Computed values

monoclinic NiPS$_{3}$ [C2/m, No. 12], 2D sheet, 2L
functional: LDA
remark: not the ground state
magnetic moment per atom: 0.0 μ_B/atom

O3-type NaCrS$_{2}$ (11$\bar{2}$0) surface, 8.8 Å thin film
functional: r²SCAN
magnetic moment per atom: 0.8 μ_B/atom

tetragonal KFe$_{2}$As$_{2}$ (101) surface [I4/mmm, No. 139], 7.1 Å thin film
functional: PBEsol
magnetic moment per atom: 0.6 μ_B/atom

orthorhombic Fe$_{2}$CoNiB$_{2}$ (110) surface [Fmm2, No. 42], 7.1 Å thin film
functional: r²SCAN
magnetic moment per atom: 1.1 μ_B/atom

trigonal FeCoNi (11$\bar{2}$0) surface [P3m1, No. 156], 3.8 Å thin film
functional: PW91
magnetic moment per atom: 1.8 μ_B/atom

MnTiO$_{3}$-II
functional: PBEsol+U
remark: not the ground state
magnetic moment per atom: 1.0 μ_B/atom

rhombohedral CoCu (11$\bar{2}$0) surface [R$\bar{3}$m, No. 166], 7.4 Å thin film
functional: PBEsol
magnetic moment per atom: 0.8 μ_B/atom

cubic TiCo (110) surface [Pm$\bar{3}$m, No. 221], 8.3 Å thin film
functional: r²SCAN
remark: doubtful
magnetic moment per atom: 0.2 μ_B/atom

Fe, (001) film, about 13 Å thick, with Mo for the outermost Fe
functional: PBE
magnetic moment per atom: 1.7 μ_B/atom

L10 NiPd (110) surface [P4/mmm, No. 123], 11.5 Å thin film
functional: PBE
magnetic moment per atom: 0.5 μ_B/atom

tetragonal TiAu$_{2}$ [I4/mmm, No. 139]
functional: r²SCAN
magnetic moment per atom: 0.2 μ_B/atom

fcc Ni
functional: RPBE
magnetic moment per atom: 0.7 μ_B/atom
measured: saturation moment per atom 0.604 μB (extrapolated to 0 K)

monoclinic Cr$_{3}$S$_{4}$ (001) surface [C2/m, No. 12], 10.4 Å thin film
functional: PBE
remark: not the ground state
magnetic moment per atom: 1.1 μ_B/atom

L10 NiPt
functional: r²SCAN
magnetic moment per atom: 0.6 μ_B/atom
measured: Ni0.5Pt0.5 (alloy, Fm-3m): saturation moment per atom 0.22 μB (average moment per atom)

orthorhombic TiVO$_{4}$ [Cmmm, No. 65]
functional: r²SCAN
magnetic moment per atom: 0.2 μ_B/atom

L12 Ni$_{3}$Pt (111) surface [Pm$\bar{3}$m, No. 221], 6.2 Å thin film
functional: PBEsol
magnetic moment per atom: 0.6 μ_B/atom

Ag, thin film exposing the (001) face, t ≈ 8 Å, outermost Ag atoms replaced with Co
functional: LDA
magnetic moment per atom: 0.9 μ_B/atom

Ni$_{2}$Cu$_{3}$, thin film exposing the (001) face, around 12 Å thick, {110} surface in the parent cubic setting, substitutional Rh on the outermost Cu sites
functional: vdW-DF-C09
magnetic moment per atom: 0.2 μ_B/atom

fcc Co
functional: RPBE
magnetic moment per atom: 1.7 μ_B/atom
measured: saturation moment per atom 1.7 μB (fcc, bulk phase value)

tetragonal Co$_{2}$PtAl (100) surface [I4/mmm, No. 139], 3.6 Å thin film
functional: PBEsol
magnetic moment per atom: 0.8 μ_B/atom

rhombohedral KTiPBr (11$\bar{2}$0) surface [R3m, No. 160], 7.5 Å thin film
functional: PBEsol
remark: doubtful: the cells may differ in a second way, such as a distortion that only some of them made, so their differences needn't come from the stated change
magnetic moment per atom: 0.0 μ_B/atom

rhombohedral CoFe (11$\bar{2}$0) surface [R$\bar{3}$m, No. 166], 5.0 Å thin film
functional: PBEsol
magnetic moment per atom: 2.2 μ_B/atom

cubic CeB$_{6}$ (111) surface [Pm$\bar{3}$m, No. 221], 7.1 Å thin film
functional: PBEsol
magnetic moment per atom: 0.1 μ_B/atom

NbTaV2Se8 [P-1]
functional: HSE06
magnetic moment per atom: 0.3 μ_B/atom